Q: What does AM05 give for Cs2H2SSe (space group P-1) (remark: doubtful)?
A: The directionally averaged hole effective mass (harmonic mean) is 1.136 m_e.

Task: estimate the PET-OMAD-S+D3(BJ) (machine-learned potential) result for rock-salt RbF (space group Fm-3m) (+1% uniaxial strain along [001]).
Answer: atomic volume 21.3 Å³/atom
Measurements on unstrained RbF (Fm-3m) find a volume of 22.43 Å³/atom (diffraction).

Q: What does HSE06 give for trigonal Pt₃Mn₂Fe (space group P3m1, no. 156) (remark: not the ground state)?
A: The calculated energy band gap is 0.00 eV.

Task: estimate the MACE-MPA-0 (machine-learned potential) result for CaY2GaO (space group P4/mmm).
Answer: lowest zone-center optical phonon frequency (negative if imaginary) 105.0 cm⁻¹

Task: estimate the LDA result for orthorhombic PtRu₂W (space group Amm2, no. 38).
Answer: density of states within about 0.2 eV of the Fermi energy 0.784 states/eV per atom

Task: estimate the r2SCAN+D4 result for cubic AgBC₄P₄ (space group P-43m, no. 215).
Answer: CBM effective mass 1.80 m_e

Q: What does WC give for trigonal Bi₂AuPd (space group P-3m1, no. 164) (at 2 GPa)?
A: The compression modulus is 103 GPa.

Q: What does HSE12s give for tetragonal Ti₄O₅ (space group I4/m, no. 87) ((001) biaxial strain, ε = +2%)?
A: The calculated energy band gap is 0.00 eV.

Task: estimate the GW (G0W0 from HSE06) result for Mg3Sc2O6 (space group R3m).
Answer: calculated minimum direct energy gap 5.823 eV

Q: What does MACE-MPA-0 (machine-learned potential) give for orthorhombic MoAlN₂ (space group Pmma, no. 51)?
A: The atomic volume is 9.6 Å³/atom.

Task: estimate the TASK result for fcc Ar (at 8 GPa) (remark: doubtful).
Answer: directionally averaged hole effective mass (harmonic mean) 1.550 m_e

Task: estimate the PBEsol+DMFT result for tetragonal ZrCo₂Si₂ (space group I4/mmm, no. 139).
Answer: long-time d-shell moment in the paramagnet (maximum over sites) 0.109 Bohr magnetons, highest instantaneous on-site magnetic moment of the d electrons 1.354 Bohr magnetons and quasiparticle mass renormalization 1.230

Task: estimate the TM result for tetragonal CuHgTa (space group P4/nmm, no. 129).
Answer: density of states within about 0.2 eV of the Fermi energy 0.587 states/eV per atom

Q: What does PBEsol give for monoclinic FeY₂MgO₆ (space group C2/m, no. 12) (at 6 GPa)?
A: The lattice constant a is 9.045 angstrom, the unit cell dimension b is 5.193 angstrom, the lattice parameter c is 5.306 angstrom, the density ρ is 5.728 g/cc, the avg. NN distance rNN is 1.935 angstrom and the mean distance d_avg of the 5 nearest atoms from the Y site is 2.275 angstrom.

Task: estimate the HSE06 result for tetragonal Al₂Mg₆Sr (space group P4/mmm, no. 123) ((001) biaxial strain, ε = +0.75%).
Answer: calculated energy band gap 0.00 eV

Q: What does N12-SX give for monoclinic AlIn₂P₂As (space group Cm, no. 8) (using the In₂GaP₂As cell parameters)?
A: The calculated energy band gap is 1.88 eV.

Task: estimate the PBEsol result for hexagonal Sc₃As₂Se (space group P6₃/mmc, no. 194) ([0001] axis strained uniaxially by -1.5%).
Answer: density of states within about 0.4 eV of the Fermi energy 0.300 states/eV per atom, strain energy per atom 1.757 meV atom⁻¹ and uniaxial normal stress (compression negative) -1.869 GPa

Q: What does PBEsol give for PuCo3C (space group Pm-3m)?
A: The compression modulus is 220 GPa.

Q: What does r2SCAN give for tetragonal TaP (space group I4₁md, no. 109) ((100) biaxial strain, ε = +3%)?
A: The lattice parameter c is 11.76 angstrom, the density ρ is 10.77 g/cc, the avg. NN distance rNN is 2.555 angstrom, the shortest P nearest-neighbour distance is 2.552 angstrom, the longest P bond length in the first coordination shell is 2.581 angstrom and the lattice strain Δd/d0 of the (100) planes is -2.231 %.
Experiment gives unstrained TaP (I41md) a density of 11.143 g/cm³ (X-ray). Experiment gives unstrained TaP (body-centred tetragonal, non-centrosymmetric, I41md) a = 3.32, c = 11.34 Å (single crystal, 300 K, x-ray diffraction).

Q: What does PBEsol give for Pd3Ag2Bi (space group Cmmm)?
A: The atomic volume is 16.8 Å³/atom.

Q: What does PBEsol give for tetragonal InAuS₂ (space group P4₂/m, no. 84) ((001) biaxial strain, ε = -0.5%) (remark: doubtful: it relaxed to a cell whose proportions differ from the given one's by over 8%)?
A: The atomic volume is 28.6 Å³/atom.

Task: estimate the EAM (force field) result for tetragonal NiCuZr₄ (space group I422, no. 97).
Answer: elastic stiffness c44 49.97 GPa, isotropic Poisson ratio (VRH) 0.377, polycrystalline P-wave velocity 4.632 km/s, aggregate shear-wave velocity VS 2.059 km/s and Debye characteristic temperature from elastic data 264.2 K

Q: What does PBEsol give for rhombohedral OsCsF₆ (space group R-3m, no. 166) (remark: doubtful: two programs disagree under PBEsol)?
A: The isotropic Poisson ratio (VRH) is 0.323.

Task: estimate the PBEsol result for orthorhombic CuMo₆Ti₅ (space group Immm, no. 71).
Answer: E_f 0.04 eV atom⁻¹

Q: What does MS-B86bl give for orthorhombic V₂WHfSi₄ (space group Pmm2, no. 25)?
A: The E_f is -0.22 eV atom⁻¹.

Task: estimate the r2SCAN result for tetragonal Co₄MoNb₅ (space group P4/mmm, no. 123) (remark: doubtful: a missing or small moment may come from starting with too little spin, or none).
Answer: E_f 0.06 eV atom⁻¹

Task: estimate the r2SCAN result for monoclinic IrSi (space group P2₁/c, no. 14).
Answer: lattice constant a 4.603 angstrom, unit cell dimension b 4.537 angstrom, lattice parameter c 5.761 angstrom, density ρ 13.26 g/cc, avg. NN distance rNN 2.395 angstrom and lattice angle β of the conventional cell 113.5 °
In the lab, IrSi (MnP type, Pnma) shows a density of 13.067 g/cm³ (X-ray density).

Q: What does HSE06 give for trigonal IrLi₂AgH₆ (space group P-3m1, no. 164) ((0001) biaxial strain, ε = +1%)?
A: The atomic volume is 11.0 Å³/atom.

Q: What does r2SCAN give for pseudocubic In₂CdSe₄?
A: The calculated minimum direct energy gap is 1.347 eV.
Experimentally, In2CdSe4 (P-42m) has a smallest direct gap of 1.72 eV (photocurrent spectral response in a photoelectrochemical cell).

Task: estimate the LDA result for monoclinic Mo₂W₂S₂Te₅Se (space group Cm, no. 8).
Answer: calculated minimum direct energy gap 1.106 eV

Q: What does PBEsol give for orthorhombic Al₂GaIn₃P₆ (space group C222, no. 21)?
A: The E_f is -0.35 eV atom⁻¹.

Task: estimate the SevenNet-l3i5+D3(BJ) (machine-learned potential) result for orthorhombic PdCs₂O₂ (space group Immm, no. 71).
Answer: E_f -0.93 eV atom⁻¹